DFT results

| Crystal | Symmetry | Method | Cell volume per atom [Å³/atom] | observed |
|---|---|---|---|---|
| Ti2GaSi2 | C2/m | BEEF-vdW | 15.2 | - |
| SrCuMnSe3 | Cmcm | DFT-PBEsol | 20.6 | - |
| ordered ZnGa1.5In1.5 | C2/m | MACE-MPA-0 (machine-learned potential) | 21.2 | - |
| SrLaTeSe | R3m | DFT-PBEsol | 31.0 | - |
| MgNiIn | Pnma | SevenNet-l3i5 (machine-learned potential) | 19.1 | - |
| Sr2FeMoO6 | I4/m | DFT-PBEsol | 12.1 | Sr2FeMoO6 (I4/mmm): volume = 12.28 Å³/atom (diffraction) |
| In4Bi | C2/m | DFT-PBEsol | 27.0 | - |
| Ca2MgTe3 | Immm | DFT-PBEsol | 29.5 | - |